orthorhombic HfNiSi$_{2}$ [Pmn2$_{1}$, No. 31]
functional: DFT-PBE
unit-cell edge length a: 3.864 angstrom
b: 5.697 angstrom
cell parameter along the c axis: 5.169 angstrom
ρ$_{calc}$: 8.561 g/cm3
mean nearest-neighbour distance: 2.462 angstrom
shortest interatomic distance: 2.374 angstrom

orthorhombic InS [Pnnm], (001) surface, 5.9 Å film
functional: HSE06@PBE
E$_{vac}$ − E$_{VBM}$: 5.98 eV

tetragonal Al$_{2}$AsSb [P$\bar{4}$m2, No. 115], neutral aluminum vacancy (V$_\text{Al}$), 32-atom host supercell, chemical potentials taken from the elemental phases
functional: DFT-PBEsol
formation enthalpy: 2.75 eV

Mg2Zn3S3Se2 [R3m]
functional: DFT-PBEsol
remark: without LO-TO splitting
maximum zone-center phonon frequency (no LO-TO splitting): 361 cm⁻¹

Ba2Sn [Pnma], (010) surface, 5.5 Å film
functional: hybrid DFT (HSE06)
E$_{vac}$ − E$_{VBM}$: 2.03 eV

monoclinic Ru$_{3}$Co [C2/m, No. 12]
functional: DFT-PBEsol
E$_{form}$: 0.07 eV per atom

RuNiSi4 [P4/mmm], (101) surface, 9.6 Å film
functional: DFT-PBE
mean nearest-neighbour distance: 2.350 angstrom
film thickness t from the outermost nuclear positions: 7.761 angstrom
shortest interatomic distance: 2.300 angstrom

trigonal GaAlNAs(11$\bar{2}$0) slab [P3m1, No. 156], 7.2 Å thick
functional: PW91
E$_{vac}$ − E$_{VBM}$: 4.96 eV

trigonal NaCuCl$_{2}$ [P3m1, No. 156]
functional: DFT-PBE
average volume per atom: 24.3 Å³/atom

Rh, (111) film, roughly 11 Å in thickness, outermost Rh sites occupied by Ir
functional: DFT (LDA)
calculated electronic band gap: 0.00 eV

monoclinic Cd$_{5}$S$_{3}$Se$_{2}$(010) slab [Cm, No. 8], 6.4 Å thick
functional: DFT-PBE
surface formation energy: 0.34 J m-2

CrB-type CaSi [Cmcm], (001) surface, 5.8 Å film
functional: DFT-PBE
electronic density of states near the Fermi level (within about 0.2 eV): 1.091 states/eV per atom

Bi$_{2}$Se$_{3}$, antimony atom occupying a selenium lattice site (Sb$_\text{Se}$) (3-fold site) in a sheet, Sb doping level: 8.33%
functional: DFT-PBEsol
height difference Δz between the highest and lowest atoms: 7.299 angstrom
average of the 3 shortest interatomic distances from the doping site: 2.994 angstrom
change in the in-plane area per atom: 0.160 %

alpha-Bi2Pd [C2/m], Sn substituting for Bi (3-fold site), 4.17% Sn
functional: DFT (r2SCAN)
electronic density of states near the Fermi level (within about 0.4 eV): 0.409 states/eV per atom

bcc In, substitutional lead (Pb$_\text{In}$), substituted fraction x = 1/32
functional: DFT-PBE
remark: doubtful: the k-mesh, or the interpolation on it, may be too coarse
ΔE$_{sub}$: 0.07 eV

monoclinic In$_{4}$GaAs$_{2}$Sb$_{3}$ [Cm, No. 8]
functional: r2SCAN+D3(BJ)-ATM
remark: doubtful: it includes the strain energy of another functional's geometry
E$_{form}$: -0.25 eV per atom

orthorhombic YThP$_{4}$ [Pmn2$_{1}$, No. 31]
functional: DFT-PBEsol
electronic density of states near the Fermi level (within about 0.4 eV): 0.434 states/eV per atom

monoclinic Ti$_{4}$Ni$_{4}$SnGeSi$_{2}$ [Pm, No. 6]
functional: revPBE
calculated electronic band gap: 0.00 eV

monoclinic InGaPAs [Cm, No. 8]
functional: PET-OMat-S (machine-learned potential)
average volume per atom: 25.0 Å³/atom

rhombohedral InAlNSb [R3m, No. 160]
functional: DFT (LDA)
unit-cell edge length a: 3.832 angstrom
cell parameter along the c axis: 19.46 angstrom
ρ$_{calc}$: 5.589 g/cm3
mean nearest-neighbour distance: 2.135 angstrom
shortest interatomic distance: 1.850 angstrom

InN [F-43m]
functional: PBEsol+D3
remark: doubtful
polycrystalline longitudinal sound velocity: 5.247 km s⁻¹
v$_{t}$ (polycrystal): 2.549 km s⁻¹
Debye temperature Θ$_{D}$ from the average sound velocity: 340.5 K
measured: InN (wurtzite, P63mc): Debye temperature 660 K (calorimetric, calorimetry)

monoclinic TeSe$_{2}$ [C2, No. 5]
functional: DFT-PBE
remark: doubtful
unit-cell edge length a: 7.706 angstrom

rhombohedral CoFe(11$\bar{2}$0) slab [R$\bar{3}$m, No. 166], 6.2 Å thick
functional: DFT-PBEsol
surface formation energy: 2.78 J m-2

rhombohedral Sn$_{2}$Ge$_{5}$Si [R3m, No. 160], neutral antisite germanium on the tin sublattice (Ge$_\text{Sn}$) (next to 4 Ge), 32 atoms per supercell
functional: DFT-PBEsol
average outward displacement of the defect's nearest neighbors: -0.118 angstrom
max. displacement of host atoms: 0.130 angstrom

HfSiO4 [Ima2]
functional: DFT-PBEsol
remark: doubtful: it includes the strain energy of another functional's geometry
E$_{form}$: -3.04 eV per atom
measured: HfSiO4 (I41/amd): formation enthalpy -2050 kJ/mol (powder, 298 K, drop solution calorimetry)

monoclinic WRe$_{3}$B$_{8}$ [Cm, No. 8], neutral rhenium vacancy (V$_\text{Re}$) (site 2 of 2), 24-atom host supercell, chemical potentials taken from the elemental phases
functional: optB88-vdW
remark: doubtful: it includes the strain energy of another functional's geometry
formation enthalpy: 5.18 eV

rhombohedral Ga$_{2}$NP(11$\bar{2}$0) slab [R3m, No. 160], 5.3 Å thick
functional: MS2
remark: doubtful: it includes the strain energy of another functional's geometry
surface formation energy: 0.80 J m-2

rhombohedral Al$_{2}$S$_{3}$(10$\bar{1}$0) slab [R$\bar{3}$c, No. 167], 5.2 Å thick
functional: hybrid DFT (HSE06)
calculated electronic band gap: 3.97 eV
measured: bulk Al2S3 (wurtzite): band gap 4.1 eV (298 K)

wurtzite HgTe [P63mc], (10-10) surface, 16.0 Å film
functional: DFT-PBE
E$_{vac}$ − E$_{VBM}$: 4.92 eV
measured: HgTe (F-43m): ionisation energy 5.5 eV (photoelectric threshold)

rhombohedral SnGe$_{2}$Si$_{5}$ [R3m, No. 160]
functional: hybrid DFT (HSE06)
calculated widest DOS gap near the Fermi level E$_{F}$: 0.661 eV
calculated energy gap between occupied and unoccupied states: 0.661 eV

monoclinic Sn$_{2}$SSe$_{3}$ [Pm, No. 6]
functional: PBE+D3(BJ)
remark: doubtful
average electron effective mass: 0.28 m_e

trigonal Pt$_{5}$S$_{2}$Se$_{8}$ [P$\bar{3}$m1, No. 164]
functional: r2SCAN+D3(BJ)-ATM
remark: doubtful: it relaxed to a cell whose proportions differ from the given one's by over 8%
electronic density of states near the Fermi level (within about 0.4 eV): 0.110 states/eV per atom